strained cells' levels (r2SCAN, without spin-orbit coupling) predicts that Mg2O3Zn in P-3m1, trigonal (temperature: 300, bands: hse06, carriers: electrons, doping: 19) has an electrons' deformation potential of 7.0 eV.
r2SCAN+rVV10 predicts that MgSc2Te4 in C2/m, monoclinic has a volume of 29 Å³/atom.
r2SCAN predicts that InY4Zn3 in R-3m, rhombohedral has a volume of 24 Å³/atom.
r2SCAN+rVV10 predicts that the (11-3) surface of Pd3AgBi in P21/m has a surface energy of 1.4 J/m2.
r2SCAN predicts that GeYZn in P6_3/mmc, hexagonal has a density of 6.24 g/cm³, an energy above competing phases of -68 meV/atom, a cohesive energy of 3.93 eV/atom and a states at Fermi level of 0.18 per eV per atom.
isotropic Eliashberg theory in r2SCAN predicts that Ge2Sc in Cmcm, orthorhombic has a superconducting temperature by isotropic Eliashberg theory of 1.3 K. When it is measured, the superconducting temperature is 1.3 K.
r2SCAN+rVV10 predicts that MoSeTe in P6_3mc, hexagonal has an energy of formation of -0.5 eV/atom.
r2SCAN predicts that S3Sc2 in Fddd, orthorhombic has a shear modulus of 42 GPa and a Young's modulus of 102 GPa.
Boltzmann equation in r2SCAN+rVV10, with Se's mass set to 127.6 gives Cd3S2Se in Fdd2, orthorhombic (temperature: 300, mass of: Se, mass: 127.6) a share of the heat-carrying phonons' scattering that is by four-phonon collisions at 300 K by the Boltzmann equation in r2SCAN, with one element's mass changed of 22.4 %, a free path beyond which half of the heat is carried at 300 K by the Boltzmann equation in r2SCAN, with one element's mass changed of 101.5 nm, a lattice thermal conductivity along a at 300 K by the Boltzmann equation in r2SCAN, with one element's mass changed of 3.13 W/(m K), a lattice thermal conductivity along b at 300 K by the Boltzmann equation in r2SCAN, with one element's mass changed of 3.02 W/(m K) and a lattice thermal conductivity along c at 300 K by the Boltzmann equation in r2SCAN, with one element's mass changed of 3.31 W/(m K).
anisotropic Eliashberg theory in r2SCAN predicts that GaS3Sc4 in R-3m, rhombohedral (spin-orbit: if heavy) has a superconducting temperature by anisotropic Eliashberg theory in r2SCAN, with any correction for spin-orbit coupling of 2.0 K.
r2SCAN with the coupling to phonons gives AgIn14Mg in P4/mmm, tetragonal a Sommerfeld coefficient γ in r2SCAN, with any correction for spin-orbit coupling of 28.03 mJ/(mol K²).
Ziman's formula (on r2SCAN's electron-phonon coupling, with PBEsol's spin-orbit correction) gives Os2Al3 in I4/mmm a rise of the phonon-limited resistivity with temperature at 300 K in r2SCAN, with any correction for spin-orbit coupling of 0.383 % per K.
r2SCAN gives γ-CuI in F-43m an electronic permittivity by r2SCAN of 5.75. In experiments on it, the electronic permittivity is 5.5 (zincblende).
r2SCAN predicts that CuS2Tb in P2_1/c, monoclinic has an electron-phonon coupling λ with 0.05 holes per atom in r2SCAN of 0.268, a logarithmic mean energy of the phonons that couple with 0.05 holes per atom in r2SCAN of 15.7 meV, a superconducting temperature by anisotropic theory with 0.05 holes per atom in r2SCAN of 0.0 K and a superconducting temperature with 0.05 holes per atom in r2SCAN of 0.0 K.
r2SCAN gives CGd2Mn2Si2 in C2/m, monoclinic a bulk modulus of 96 GPa.
r2SCAN predicts that Ag2BiO3 in Pnn2, orthorhombic has a net moment of 0.0 μB/atom.